r²SCAN+rVV10 predicts that KHTeOF4 (space group P21) has a volume of 14.8 Å³/atom.
r²SCAN+rVV10 predicts that Y2SiTe (space group R-3m) has a volume of 27.3 Å³/atom.
DFT-r2SCAN predicts that ZrSiPo (space group P4/nmm) has a volume of 24.8 Å³/atom.
DFT-r2SCAN gives ordered Hg0.25Cd0.75O (space group Pmn21) a volume of 16.6 Å³/atom.
r²SCAN+rVV10 gives LiGa2AsSe2 (space group I-4m2) a volume of 22.7 Å³/atom.
r²SCAN+rVV10 gives PbZr4S8 (space group R-3m) a volume of 24.6 Å³/atom.
DFT-r2SCAN predicts that PbTi9O20 (space group C2/m) has a volume of 10.8 Å³/atom.
DFT-HSE06 gives monticellite (CaMgSiO4) (space group Pnma) a volume of 12.2 Å³/atom. In experiments on it, the volume is 12.20 Å³/atom (diffraction).
DFT-r2SCAN gives V3AsN (space group Cmcm) a volume of 12.1 Å³/atom.
DFT-r2SCAN predicts that Y3ZnN (space group Pnma) has a volume of 21.3 Å³/atom.
r²SCAN+rVV10 predicts that GaSe2 (space group C2/m) has a volume of 22.7 Å³/atom.
DFT-r2SCAN predicts that Ba3Ca2Si2N6 (space group C2/c) has a volume of 17.2 Å³/atom.
r²SCAN+rVV10 gives LaCoGe3 (space group I4mm) a volume of 18.4 Å³/atom. Experiment gives LaCoGe3 (I4mm) a volume of 18.67 Å³/atom (diffraction).
DFT-r2SCAN predicts that TmCuW2O8 (space group P2/c) has a volume of 11.9 Å³/atom. In experiments on it, the volume is 12.11 Å³/atom (diffraction).
r²SCAN+rVV10 predicts that Tl2MgF8 (space group C2/m) has a volume of 12.8 Å³/atom.
DFT-r2SCAN predicts that AgP2 (silver diphosphide) (space group P21/c) has a volume of 18.9 Å³/atom. In experiments on AgP2 (P21/c), the volume is 18.76 Å³/atom (diffraction).
DFT-HSE06 gives Y16BC7S8 (space group P-1) a volume of 19.1 Å³/atom.
r²SCAN+rVV10 predicts that ScSbTe3 (space group R3m) has a volume of 31.3 Å³/atom.
DFT-r2SCAN predicts that Ti2C (dititanium carbide) (space group I41/amd) has a volume of 13.3 Å³/atom.
DFT-r2SCAN predicts that YPd5Sb (space group P4/mmm) has a volume of 18.1 Å³/atom.
DFT-r2SCAN gives ABW-type RbAlSiO4 a volume of 15.3 Å³/atom.
r²SCAN+rVV10 gives alpha-quartz germanium dioxide (space group P3121) a volume of 13.2 Å³/atom. Measurements on it find a volume of 13.54 Å³/atom (298 K, diffraction).
r²SCAN+rVV10 predicts that CdZnSi2As4 (space group I-4) has a volume of 22.4 Å³/atom.
DFT-r2SCAN gives CaSn3O4 (space group P-62c) a volume of 17.2 Å³/atom.
DFT-r2SCAN predicts that NaWO2(AsO4) (space group Pna21) has a volume of 12.4 Å³/atom.
r²SCAN+rVV10 gives Li2HgGeSe4 (space group I-42m) a volume of 24.2 Å³/atom.
DFT-r2SCAN gives ordered AgGa0.125Al0.875S2 (space group I-4) a volume of 21.2 Å³/atom.
DFT-HSE06 predicts that Sb6O8Se (space group R-3) has a volume of 18.4 Å³/atom.
DFT-r2SCAN gives VMo (space group Cmmm) a volume of 14.4 Å³/atom.
r²SCAN+rVV10 predicts that In2SnSe4 (space group C2/m) has a volume of 26.9 Å³/atom.
DFT-r2SCAN gives K2Ca6Si4O15 (space group P2/c) a volume of 13.0 Å³/atom.
DFT-HSE06 predicts that La7InTa8O8N16 (space group Cm) has a volume of 13.2 Å³/atom.